DFT results

When a neutral missing Si atom (site 4 of 5) in Ge3Si5 (Cm) (32-atom supercell) is calculated with DFT (PBE), the mean outward shift of the defect site's first shell of neighbours is -0.262 Å and the largest shift of a host atom is 0.349 Å. When TlGaSeTe (R3m) is calculated with PBEsol+D3, the volume is 28.7 Å³ per atom. We ran DFT (PBE) on a Mo-on-W substitution in WAl4 (I4/m) (site fraction 1/5) and found that its lattice constant a is 6.568 Å, its lattice constant c is 3.573 Å, its mean distance from the doped site to its 12 nearest neighbours is 2.789 Å and its change in volume per atom is -0.033 %. When MgAg3 (I4/mmm) is calculated with PET-OMAD-S (machine-learned potential), the volume is 16.9 Å³ per atom. When MgAg3 (Pm-3m) is measured, the volume is 17.34 Å³/atom (diffraction). We ran MACE-MPA-0 (machine-learned potential) on Mg3ZnS4 (P4/mmm) and found that its volume is 17.5 Å³ per atom. When a neutral missing Zn atom (site 2 of 4) in MgCdZn4O6 (P1) (24-atom supercell) is calculated with DFT (PBE), the net spin moment of the cell is 1.999 μB and the largest spin moment on one atom is 0.332 μB. We ran DFT (PBE) on the (10-10) TiVC2 surface (R-3m) (slab thickness = 4.3 Å) and found that its work function is 4.26 eV. When the (101) defect stannite zinc indium selenide surface (slab thickness = 15.3 Å) is calculated with DFT (r2SCAN), the surface energy is 0.51 J/m².